DFT results

Task: estimate the PBE0 result for geikielite (magnesium titanate) in R3̄.
Answer: isotropic shear modulus 95.7 GPa, isotropic Young's modulus 244 GPa, isotropic Poisson's ratio 0.275, elastic constant C11 353 GPa, elastic constant C12 149 GPa and elastic constant C13 89.9 GPa

Q: What does PBE+D3 give for BGO (bismuth germanate)?
A: The isotropic shear modulus is 42.4 GPa, the isotropic Young's modulus is 101 GPa, the isotropic Poisson's ratio is 0.195, the elastic constant C11 is 116 GPa, the elastic constant C12 is 25.1 GPa and the elastic constant C13 is 25.1 GPa.
In the lab, it shows a C11 of 115.8 GPa (single crystal, 298 K) and a C12 of 27 GPa (single crystal, 298 K).

Task: estimate the optB88-vdW result for Nb2AlC MAX phase in P63/mmc.
Answer: isotropic shear modulus 112 GPa, isotropic Young's modulus 278 GPa, isotropic Poisson's ratio 0.235, elastic constant C11 308 GPa, elastic constant C12 92.9 GPa and elastic constant C13 120 GPa
In the lab, it shows a shear modulus of 117 GPa, a Young's modulus of 286 GPa and a Poisson's ratio of 0.21 (polycrystal, ultrasonic speeds of sound).

Task: estimate the HSEsol result for Bi12TiO20 in I23.
Answer: isotropic shear modulus 34.3 GPa, isotropic Young's modulus 87.3 GPa, isotropic Poisson's ratio 0.275, elastic constant C11 135 GPa, elastic constant C12 29.3 GPa and elastic constant C13 29.3 GPa
Measurements on Bi12TiO20 (I23) find a C11 of 112 GPa (295 K, piezoelectric resonance) and a C12 of 26 GPa (295 K, piezoelectric resonance).

Task: estimate the GGA-PBE result for yttrium orthoaluminate in Pnma.
Answer: isotropic shear modulus 112 GPa, isotropic Young's modulus 280 GPa, isotropic Poisson's ratio 0.254, elastic constant C11 293 GPa, elastic constant C12 128 GPa and elastic constant C13 118 GPa

Task: estimate the vdW-DF3-opt2 result for Na₃Li(SO₄)₂·6H₂O in R3c.
Answer: isotropic shear modulus 16.7 GPa, isotropic Young's modulus 43.1 GPa, isotropic Poisson's ratio 0.290, elastic constant C11 58.7 GPa, elastic constant C12 22.8 GPa and elastic constant C13 21.3 GPa

Task: estimate the r²SCAN result for Al in Fm-3m.
Answer: isotropic shear modulus 44.1 GPa, isotropic Young's modulus 115 GPa, isotropic Poisson's ratio 0.297, elastic constant C11 146 GPa, elastic constant C12 68.5 GPa and elastic constant C13 68.5 GPa
Experimentally, it has a shear modulus of 26 GPa (typical value), a Young's modulus of 70 GPa (thin rod), a Poisson's ratio of 0.35 (293 K), a C11 of 106.8 GPa (single crystal, 300 K) and a C12 of 62 GPa (fcc).

Task: estimate the optB86b-vdW result for scheelite lithium lutetium fluoride.
Answer: isotropic shear modulus 34.2 GPa, isotropic Young's modulus 90.8 GPa, isotropic Poisson's ratio 0.329, elastic constant C11 133 GPa, elastic constant C12 55.4 GPa and elastic constant C13 64.4 GPa

Q: What does revPBE+D3 give for spinel cadmium chromium selenide in Fd3̄m (remark: D3 may have made this false)?
A: The isotropic shear modulus is 22.0 GPa, the isotropic Young's modulus is 60.4 GPa, the isotropic Poisson's ratio is 0.370, the elastic constant C11 is 94.0 GPa, the elastic constant C12 is 69.6 GPa and the elastic constant C13 is 69.6 GPa.

Q: What does HSE give for zinc-blende gallium phosphide?
A: The isotropic shear modulus is 57.4 GPa, the isotropic Young's modulus is 141 GPa, the isotropic Poisson's ratio is 0.230, the elastic constant C11 is 141 GPa, the elastic constant C12 is 60.2 GPa and the elastic constant C13 is 60.2 GPa.
As measured, it has a shear modulus of 56.5 GPa, a Young's modulus of 142.9 GPa (zincblende, isotropic polycrystal average), a Poisson's ratio of 0.31 (single crystal), a C11 of 141.2 GPa (zincblende, single crystal, 300 K, n-type, 1-8e16 cm-3) and a C12 of 62.5 GPa (cubic, single crystal).

Q: What does BLYP give for calcite-type cobalt carbonate?
A: The isotropic shear modulus is 46.0 GPa, the isotropic Young's modulus is 121 GPa, the isotropic Poisson's ratio is 0.312, the elastic constant C11 is 204 GPa, the elastic constant C12 is 100 GPa and the elastic constant C13 is 63.0 GPa.

Task: estimate the B3LYP result for the Gd-Al compound GdAl₂ in Fd3̄m.
Answer: isotropic shear modulus 55.5 GPa, isotropic Young's modulus 134 GPa, isotropic Poisson's ratio 0.202, elastic constant C11 160 GPa, elastic constant C12 32.1 GPa and elastic constant C13 32.1 GPa
Experimentally, it has a C11 of 161 GPa and a C12 of 34.92 GPa (4 K, measured elastic constants).

Task: estimate the r²SCAN0 result for HoPO4 in I41/amd.
Answer: isotropic shear modulus 73.2 GPa, isotropic Young's modulus 191 GPa, isotropic Poisson's ratio 0.308, elastic constant C11 313 GPa, elastic constant C12 33.4 GPa and elastic constant C13 108 GPa
As measured, it has a Young's modulus of 170 GPa (polycrystal, 98% dense) and a Poisson's ratio of 0.299 (polycrystal, 98% dense).

Q: What does GGA-PBEsol give for YLF (YLF)?
A: The isotropic shear modulus is 32.6 GPa, the isotropic Young's modulus is 86.5 GPa, the isotropic Poisson's ratio is 0.329, the elastic constant C11 is 122 GPa, the elastic constant C12 is 54.5 GPa and the elastic constant C13 is 62.7 GPa.
When it is measured, the shear modulus is 32 GPa, the Young's modulus is 75 GPa, the Poisson's ratio is 0.33 (laser rod material), the C11 is 121 GPa (single crystal), the C12 is 60.9 GPa (ultrasonic) and the C13 is 52.6 GPa (single crystal).

Q: What does vdW-DF3-opt2 give for CsTi3Bi5 in P6/mmm?
A: The isotropic shear modulus is 17.2 GPa, the isotropic Young's modulus is 43.3 GPa, the isotropic Poisson's ratio is 0.260, the elastic constant C11 is 87.5 GPa, the elastic constant C12 is 37.3 GPa and the elastic constant C13 is 14.8 GPa.

Task: estimate the revTPSS result for Re2P in Pnma.
Answer: isotropic shear modulus 206 GPa, isotropic Young's modulus 512 GPa, isotropic Poisson's ratio 0.243, elastic constant C11 692 GPa, elastic constant C12 223 GPa and elastic constant C13 212 GPa

Task: estimate the PBE0 result for lutetium nickel borocarbide in I4/mmm.
Answer: isotropic shear modulus 75.0 GPa, isotropic Young's modulus 200 GPa, isotropic Poisson's ratio 0.334, elastic constant C11 289 GPa, elastic constant C12 158 GPa and elastic constant C13 160 GPa
Measurements on it find a C11 of 293.9 GPa (77 K, ultrasonic phase method) and a C12 of 163.4 GPa (77 K, ultrasonic phase method).

Q: What does SCAN give for scheelite-type lead tungstate?
A: The isotropic shear modulus is 26.9 GPa, the isotropic Young's modulus is 72.7 GPa, the isotropic Poisson's ratio is 0.349, the elastic constant C11 is 115 GPa, the elastic constant C12 is 71.5 GPa and the elastic constant C13 is 59.5 GPa.

Q: What does rVV10 give for Tb3Fe5O12 in Ia-3d?
A: The isotropic shear modulus is 66.7 GPa, the isotropic Young's modulus is 175 GPa, the isotropic Poisson's ratio is 0.309, the elastic constant C11 is 243 GPa, the elastic constant C12 is 107 GPa and the elastic constant C13 is 107 GPa.

Q: What does MS2 give for titanium beryllide in I4/mmm?
A: The isotropic shear modulus is 140 GPa, the isotropic Young's modulus is 310 GPa, the isotropic Poisson's ratio is 0.104, the elastic constant C11 is 364 GPa, the elastic constant C12 is -0.9 GPa and the elastic constant C13 is 34.3 GPa.
Measurements on it find a shear modulus of 127 GPa (ceramic, ultrasonic velocity), a Young's modulus of 282 GPa (D2b) and a Poisson's ratio of 0.099 (D2b).

Task: estimate the rVV10 result for ZnWO4 in P2/c.
Answer: isotropic shear modulus 50.0 GPa, isotropic Young's modulus 135 GPa, isotropic Poisson's ratio 0.347, elastic constant C11 217 GPa, elastic constant C12 104 GPa and elastic constant C13 113 GPa

Task: estimate the OFR2 result for γ-copper(I) iodide.
Answer: isotropic shear modulus 16.0 GPa, isotropic Young's modulus 43.1 GPa, isotropic Poisson's ratio 0.350, elastic constant C11 60.2 GPa, elastic constant C12 41.8 GPa and elastic constant C13 41.8 GPa
In the lab, it shows a C11 of 45.1 GPa (sphalerite) and a C12 of 30.7 GPa (sphalerite).

Q: What does PBE0 give for Mo2N in I41/amd?
A: The isotropic shear modulus is 114 GPa, the isotropic Young's modulus is 308 GPa, the isotropic Poisson's ratio is 0.350, the elastic constant C11 is 616 GPa, the elastic constant C12 is 170 GPa and the elastic constant C13 is 276 GPa.
Experiment gives Mo2N (fcc, Fm-3m) a Young's modulus of 401 GPa (film, nanoindentation).

Task: estimate the DFT-LDA result for khatyrkite (copper dialuminide).
Answer: isotropic shear modulus 45.6 GPa, isotropic Young's modulus 121 GPa, isotropic Poisson's ratio 0.326, elastic constant C11 200 GPa, elastic constant C12 80.4 GPa and elastic constant C13 69.9 GPa
Experiment gives it a shear modulus of 41.4 GPa (4.2 K, ultrasonic pulse-echo), a Young's modulus of 109.9 GPa (theta phase, 4.2 K, pulse-echo-overlap ultrasound) and a Poisson's ratio of 0.34 (4.2 K, ultrasonic pulse-echo).

Q: What does r²SCAN+D3 give for α-silver gallium oxide?
A: The isotropic shear modulus is 48.7 GPa, the isotropic Young's modulus is 133 GPa, the isotropic Poisson's ratio is 0.366, the elastic constant C11 is 267 GPa, the elastic constant C12 is 96.1 GPa and the elastic constant C13 is 82.2 GPa.

Task: estimate the HSEsol result for EuIrGe₃ (europium iridium germanide) in I4mm.
Answer: isotropic shear modulus 54.1 GPa, isotropic Young's modulus 139 GPa, isotropic Poisson's ratio 0.285, elastic constant C11 191 GPa, elastic constant C12 46.6 GPa and elastic constant C13 76.5 GPa

Task: estimate the r²SCAN+D3 result for CsCl-type ammonium chloride in P4̄3m.
Answer: isotropic shear modulus 15.5 GPa, isotropic Young's modulus 39.3 GPa, isotropic Poisson's ratio 0.268, elastic constant C11 49.5 GPa, elastic constant C12 17.7 GPa and elastic constant C13 17.7 GPa

Task: estimate the r²SCAN+U result for cubic potassium manganese fluoride.
Answer: isotropic shear modulus 31.5 GPa, isotropic Young's modulus 82.1 GPa, isotropic Poisson's ratio 0.302, elastic constant C11 128 GPa, elastic constant C12 39.6 GPa and elastic constant C13 39.6 GPa
Measurements on it find a shear modulus of 30.96 GPa (cubic perovskite, 298 K, Hill average of single-crystal elastic constants, ultrasonic pulse), a Poisson's ratio of 0.294 (perovskite, single crystal, 298 K, Hill average of single-crystal constants, ultrasonic pulse), a C11 of 114.6 GPa (perovskite, single crystal, 298 K, Brillouin light scattering) and a C12 of 40.5 GPa (cubic, single crystal, Brillouin scattering).

Q: What does r²SCANh give for yttrium hexaboride in Pm3̄m?
A: The isotropic shear modulus is 84.2 GPa, the isotropic Young's modulus is 219 GPa, the isotropic Poisson's ratio is 0.299, the elastic constant C11 is 488 GPa, the elastic constant C12 is 28.8 GPa and the elastic constant C13 is 28.8 GPa.
In experiments on it, the Young's modulus is 383 GPa.

Q: What does HSEsol give for h-lutetium manganite in P6₃cm?
A: The isotropic shear modulus is 85.8 GPa, the isotropic Young's modulus is 223 GPa, the isotropic Poisson's ratio is 0.302, the elastic constant C11 is 256 GPa, the elastic constant C12 is 132 GPa and the elastic constant C13 is 140 GPa.

Task: estimate the BEEF-vdW result for potassium magnesium carbonate in R3̄m.
Answer: isotropic shear modulus 26.5 GPa, isotropic Young's modulus 67.8 GPa, isotropic Poisson's ratio 0.282, elastic constant C11 147 GPa, elastic constant C12 47.5 GPa and elastic constant C13 22.1 GPa

Q: What does rev-vdW-DF2 give for boron carbide in Cm?
A: The isotropic shear modulus is 198 GPa, the isotropic Young's modulus is 466 GPa and the isotropic Poisson's ratio is 0.176.
Experiment gives B4C (B4C type, R-3m) a Poisson's ratio of 0.207. Experiment gives B4C (R-3m) a shear modulus of 190 GPa (300 K) and a Young's modulus of 441 GPa (298 K).